Calculated properties

GGA-PBEsol gives Li2MnBr5 [Cm, #8] a total magnetic moment per atom of 0.00 Bohr magnetons per atom.

TPSSh predicts that BaZn2As2 [P-3m1, #164] has a calculated energy band gap of 0.83 eV. Experimentally, BaZn2As2 (tetragonal ThCr2Si2-type (beta), I4/mmm) has a band gap of 0.23 eV (ceramic, four-probe dc conductivity).

HSE predicts that WNb2Cr2N5 [Imm2] has a DOS within ~0.2 eV of E_F of 0.231 states/eV per atom, a spin polarization P close to the Fermi level of -16.44 % and a largest single-site spin moment (m_max) of 2.466 Bohr magnetons.

HSE predicts that TiMoMn4 [F-43m, #216] has a DOS within ~0.2 eV of E_F of 0.690 states/eV per atom.

LDA predicts that Hf2ZrN2 [R3m, #160] has a R(589 nm) of 52.98 %, a refractive index at a wavelength of 589 nm of 2.706, a 589 nm extinction coefficient of 3.047, a refractive index at a wavelength of 193 nm of 2.104 and a 193 nm extinction coefficient of 2.090.

GGA-PBEsol predicts that Mg4NiPtS8 [C2/m, #12] (uniaxial strain ∥ [100]: +0.8%) (remark: doubtful: the average over energy may be far from the value at the Fermi level itself, and can even change the other way) has a DOS within ~0.4 eV of E_F of 0.352 states/eV per atom.

PBEsol+DMFT gives Hf3Fe4Al [R-3m, #166] a largest persistent d-electron local moment in the paramagnet of 0.252 Bohr magnetons, a max. instantaneous d moment of 1.656 Bohr magnetons and a quasiparticle mass enhancement of 1.338.

PET-OMat-S (machine-learned potential) predicts that CoPtNi2Si4 [Pm, #6] has a volume of 12.9 Å³/atom.

PET-MAD-S 1.6 (machine-learned potential) gives Nb5Cd [Cmmm, #65] an arithmetic mean of the Voigt and Reuss shear moduli of 40.10 GPa, a VRH Young's modulus of 109.3 GPa, a Poisson's ratio (Hill) of 0.363, a polycrystalline longitudinal elastic wave velocity v_l of 4.654 km s⁻¹, a S-wave velocity of the polycrystalline material of 2.155 km s⁻¹ and a θ_D from the mean sound velocity of 273.3 K.

r²SCAN predicts that V3Se [I-42m, #121] (uniaxial strain ∥ [001]: +3%) has a strain averaged over the two transverse directions of -1.004 %.

r²SCAN gives WO3 [Pbcn] (-1% biaxial strain in the (001) plane) (remark: doubtful) a directionally averaged hole effective mass (harmonic mean) of 1.996 m_0.

r²SCAN predicts that Ti3Cr2N4 [C2/m, #12] (external pressure of 4 GPa) has a θ_D from the mean sound velocity of 849.0 K.

rev-vdW-DF2 predicts that GaAlS2 [P-6m2] has an elastic stiffness c13 of 10.47 GPa, an elastic stiffness c33 of 38.35 GPa, an elastic stiffness c44 of 10.26 GPa and a Poisson's ratio (Hill) of 0.242.

SCAN gives Ba2Zn2PBiO [Cm, #8] a calculated energy band gap of 0.36 eV.

GGA-PBEsol predicts that MgTa2S4 [Imm2, #44] (external pressure of 4 GPa) has a volume of 17.3 Å³/atom.

LDA gives Zr3TaC2 [P-3m1, #164] (remark: doubtful: it includes the strain energy of another functional's geometry) a ΔH_f of -0.59 eV/atom.